Simulation summary

As measured, FeSO4 (Pnma) has a volume of 11.81 Å³/atom (293 K, diffraction). BEEF-vdW predicts that beta-FeSO4 has an atomic volume of 12.6 Å^3/atom.
Measurements on TaSi2 (P6422) find a volume of 14.47 Å³/atom (diffraction). PBE0 predicts that C40 TaSi2 (P6422) has an atomic volume of 14.3 Å^3/atom.